First-principles data

Compound, Symmetry, Case, Method, Remark, Result, measured
Cd1 S2 Zn1, "P3m1, #156", -, SevenNet-0 (machine-learned potential), -, volume 23 Å³/atom, -
F2 O1 Sn2, "C2/m, #12", -, rev-vdW-DF2, -, mh* (harmonic average over directions) 0.701 m_0, -
S1 Se1 Sn1, "P3m1, #156", -, PBE+D3(BJ), -, volume 23 Å³/atom, -
Cr4 Ge1 Nb5 Ni4, "I4/mcm, #140", -, GGA-PBE, -, unit-cell parameter a 12.61 Å; lattice parameter c 4.940 Å, -
rock salt titanium(IV) carbide, "Fm3̄m, #225", at 3 GPa, GGA-PBEsol, -, volume 10 Å³/atom, TiC (Fm-3m) at ambient pressure: volume 10.13 Å³/atom (diffraction)
Ca3 In1, "Fm3̄m, #225", +1% biaxial strain in the (001) plane, WC, -, volume 31 Å³/atom, -
Fe2 Ni2 Pt1, "Cm, #8", "+3% biaxial strain in the (001) plane, other dimensions held", GGA-PBEsol, -, N(E) within ~0.2 eV of EF 0.983 states/eV per atom; DOS spin polarization near EF -63.55 %; largest single-site spin moment (m_max) 2.760 μ_B; half-trace of the in-plane stress tensor (compression negative) 12.75 GPa, -
Mo1 Re1 S8 Sn2, "P3m1, #156", -2.4% uniaxial strain along [11-20], PBE+D3(BJ), -, N(E) within ~0.4 eV of EF 0.232 states/eV per atom; strain energy 4.436 meV/atom; σ_uniaxial (tensile > 0) -3.188 GPa, -
Ba2 Pd5 Pt5, "Cmmm, #65", -2.25% biaxial strain in the (001) plane, GGA-PBEsol, doubtful, shortest Pd nearest-neighbour distance 2.664 Å; maximum first-shell bond length around palladium 2.713 Å, -
Nb1 P2 Ta1, "Imm2, #44", +3% uniaxial strain along [010], WC, -, computed band gap 0.0 eV, -
Sc4In3YN8, Pm, +1.6% biaxial strain in the (001) plane, GGA-PBEsol, -, volume 12 Å³/atom, -
Nb1 Si4 Ti1, "F222, #22", -, PET-OMat-S (machine-learned potential), -, wavenumber of the lowest-lying optical phonon at the Brillouin zone centre (negative if imaginary) 192.2 1/cm, -
As1 B3 In1 N3, "Pmm2, #25", -, PBE+D3(BJ), -, me* 0.54 m_0, -
Cd1 O6 Sn5, "Cm, #8", -, r²SCAN, doubtful: it includes the strain energy of another functional's geometry, ΔHf -1.2 eV per atom, -
Al10 Er1 Fe2, "Cmcm, #63", -, GGA-PBE, -, ΔHf -0.3 eV per atom, -
SnSi3O8, C2/m, +1% uniaxial strain along [010], HSE06@PBE, -, computed band gap 4.9 eV, -